NaAsS<sub>2</sub> (P2<sub>1</sub>/c), geometry: r2SCAN by HISS → calculated least direct gap 2.25 eV; vs measured: band gap 2.23 eV
chalcopyrite cadmium silicon arsenide by revTPSS → lattice constant a 5.920 Å, lattice constant c 10.875 Å; vs measured: a = 5.884, c = 10.882 Å (chalcopyrite, 298 K)
orpiment (As2S3) (P21/c), on the r2SCAN+rVV10 structure by G₀W₀@r2SCAN → calculated least direct gap 3.26 eV; vs measured: As2S3 (phase not stated): smallest direct gap 2.9 eV (single crystal, optical absorption and reflectivity)
trirutile zinc antimonate by r2SCAN+D3 → formation energy -1.65 eV per atom
zinc-blende GaSb (F-43m) by HSEsol (remark: without LO-TO splitting) → highest zone-center phonon 232 cm⁻¹; vs measured: highest zone-centre phonon 226 cm⁻¹ (by Raman scattering, on a bulk sample)
magnetite (iron(II,III) oxide) (Fd-3m) by r2SCAN+D3 (remark: D3 may have made this false) → magnetic moment 0.57 μB per atom; vs measured: saturation moment per atom 0.586 μB (approximate)
tetragonal dimanganese antimonide (P4/nmm) by DFT (r2SCAN) → lattice constant a 4.169 Å, lattice constant c 6.505 Å; vs measured: a = 4.086, c = 6.57 Å (Cu2Sb type)
A15 vanadium-gallium (Pm-3n) by BLYP → spin moment of V 0.12 μB
samarium scandate (Pnma), geometry: r2SCAN by r2SCAN with independent particles and HSE06's gap, at long wavelengths → refractive index 2.02, birefringence 0.0497; vs measured: SmScO3 (Pnma): refractive index 2.07 (film, ellipsometry at 400 nm)
magnesium chromite (Fd-3m) by DFT (PBE) → spin moment of Cr 2.35 μB; vs measured: ordered moment 2.2 μB (spinel, for Cr)
PtTe (R-3m) by HSEsol → lattice constant a 3.946 Å, lattice constant c 19.745 Å; vs measured: a = 3.953, c = 19.794 Å (single crystal, 200 K, single-crystal X-ray diffraction)
iron orthosilicate (Pnma) by AM05 → spin moment of Fe 3.34 μB; vs measured: ordered moment 4.41 μB (single crystal, for Fe, single-crystal neutron diffraction)
zirconium trisulfide (P2<sub>1</sub>/m) by SCAN → calculated least direct gap 1.53 eV; vs measured: smallest direct gap 2.57 eV (ZrSe3 type, single crystal, E perpendicular to b, optical absorption)
rock-salt europium selenide (Fm-3m) by optB88-vdW (remark: the same as its TO mode, since it is a metal in this method) → LO phonon at Γ 140 cm⁻¹; vs measured: zone-centre LO phonon 176 cm⁻¹ (cubic, 4.2 K, Raman scattering)
chalcopyrite silver aluminum sulfide (I-42d) by PBE0 → lattice constant a 5.740 Å, lattice constant c 10.378 Å; vs measured: a = 5.707, c = 10.28 Å (chalcopyrite, 298 K)
rutile tin dioxide by DFT (r2SCAN) → electronic permittivity 4.11; vs measured: electronic permittivity 3.9 (rutile)
platinum diselenide (P-3m1) by r2SCANh → calculated least direct gap 1.39 eV
B20 osmium monosilicide, geometry: r2SCAN by hybrid DFT (HSE06) → calculated band gap 1.14 eV; vs measured: band gap 0.34 eV (cubic)
CsCl-type LuPd (Pm-3m) by hybrid DFT (HSE06) → lattice constant a 3.442 Å; vs measured: a = 3.422 Å (diffraction)
rock-salt europium sulfide by rVV10 (remark: the same as its TO mode, since it is a metal in this method) → LO phonon at Γ 207 cm⁻¹; vs measured: zone-centre LO phonon 278 cm⁻¹ (cubic, 2 K, IR measurement)
Pd<sub>2</sub>HfIn (Fm-3m) by r2SCANh → formation energy -0.80 eV per atom
zinc selenide by PBE+D3 → static dielectric constant 10.2; vs measured: static permittivity 9.1 (cubic, 300 K)
vacancy-ordered double perovskite Cs2SnBr6 (Fm-3m) by revPBE → volume 45.4 Å³ per atom
tetragonal CsAuI<sub>3</sub> perovskite by r2SCAN0 → formation energy -0.88 eV per atom